With DD-RSH-CAM, we obtain for calcium ferrite-type Al2MgO4 a calculated band gap of 9.07 eV.
Calculations on rhombohedral CdMg2TeO6 [R3, #146] with DFT-HSE06 yield a calculated band gap of 3.79 eV.
Experimentally, MnBiO3 (monoclinic distorted perovskite, C2/c) has a band gap of 0.9 eV (powder, soft X-ray emission and absorption). Calculations on orthorhombic MnBiO3 with DFT-r2SCAN yield a calculated band gap of 0.00 eV.
Calculations on YO(NO3) [Pcca] with DD-r2SCANH with spin-orbit coupling yield a calculated band gap of 6.09 eV.
With DFT-HSE06, we obtain for monoclinic W2TiO8 [C2/c, #15] a calculated band gap of 3.99 eV.
With DFT-HSE06, we obtain for triclinic Ga11FeSe30 [P1, #1] a calculated band gap of 1.53 eV.
Calculations on triclinic Al8In3VSb12 [P1, #1] with DFT-HSE06 yield a calculated band gap of 1.33 eV.
Calculations on Ba6Mg7F26 [Immm] with DFT-HSE06 yield a calculated band gap of 9.32 eV.
With DD-r2SCANH, we obtain for rhombohedral NiSi64 [R-3m, #166] a calculated band gap of 0.87 eV.
Calculations on triclinic Zr7NiSrO16 [P1, #1] with r2SCAN0 yield a calculated band gap of 5.70 eV.
Calculations on rhombohedral Sn2O3 [R-3, #148] with DFT-HSE06 yield a calculated band gap of 3.21 eV.
Calculations on monoclinic TiPb3O5 [P2_1, #4] with DFT-r2SCAN yield a calculated band gap of 3.03 eV.
Calculations on tetragonal GaInAg2S4 [I-4, #82] with an optimally tuned hybrid with spin-orbit coupling yield a calculated band gap of 2.17 eV.
With GW (G0W0 from HSE06), we obtain for AgCd2GaSe2S2 [Cm] (start: HSE06) a calculated band gap of 1.45 eV.
Calculations on In4(P2S6)3 [P21/c] with DD-RSH-CAM with spin-orbit coupling yield a calculated band gap of 3.04 eV.
With r2SCAN+rVV10, we obtain for orthorhombic Ga9Pt2Y3 [Immm, #71] a calculated band gap of 0.00 eV.
With r2SCANh, we obtain for half-Heusler BiNiHo (remark: 4f levels left out) a calculated band gap of 0.56 eV.
With HSE06 with spin-orbit coupling, we obtain for monoclinic V2CaO6 [C2/m, #12] a calculated band gap of 4.51 eV.
Calculations on monoclinic PtAgTeO6 [C2/c, #15] with DFT-HSE06 yield a calculated band gap of 1.28 eV.
With DFT-r2SCAN, we obtain for L12 Ir3Ta [Pm-3m, #221] a calculated band gap of 0.00 eV.
Calculations on Ba8CaNi7F32 [P1] with r2SCAN+U yield a calculated band gap of 5.05 eV.
Calculations on hexagonal Sn2FeZr6 [P-62m, #189] with DFT-r2SCAN yield a calculated band gap of 0.00 eV.
With DFT-HSE06, we obtain for monoclinic ZrRb2Se3 [C2/c, #15] a calculated band gap of 2.11 eV.
As measured, Li2CO3 (C2/c) has an optical gap of 7.5 eV (roughly, between 7.1 and 7.6 eV by the onset's assumed shape, at 295 K, by reflection electron energy loss spectroscopy). Calculations on zabuyelite (Li2CO3) [C2/c] with DFT-HSE06 yield a calculated band gap of 7.20 eV.
Calculations on BaGeSi [P213] with DFT-HSE06 yield a calculated band gap of 0.43 eV.
In the lab, SbSiTe3 (R-3) shows a band gap of 0.6 eV (powder, optical absorption edge). Calculations on rhombohedral SbSiTe3 [R-3, #148] with DD-r2SCANH with spin-orbit coupling yield a calculated band gap of 0.67 eV.
With r2SCANh, we obtain for orthorhombic Ba2Ge2Se5 [Pnma, #62] a calculated band gap of 2.22 eV.
In the lab, Ba2In2O5 (Ima2) shows an optical gap of 2.94 eV (at an unstated temperature, by diffuse reflectance spectroscopy, on a polycrystal). Calculations on Ba2In2O5 [Ima2] with DFT-HSE06 yield a calculated band gap of 2.19 eV.
With DFT-r2SCAN, we obtain for Ba2FeNbO6 [Fm-3m] a calculated band gap of 1.80 eV.
With DFT-r2SCAN, we obtain for 12R-AlNaCs2F6 a calculated band gap of 7.97 eV.
Experimentally, Ba0.25Sr0.75TiO3 (alloy, Pm-3m) has a band gap of 3.4 eV (film, UV-vis spectrophotometry). Calculations on tetragonal Ti4Sr3BaO12 [P4/mmm, #123] with DFT-HSE06 yield a calculated band gap of 3.31 eV.
With DFT-HSE06, we obtain for GdBiSe3 [Pnma] a calculated band gap of 1.94 eV.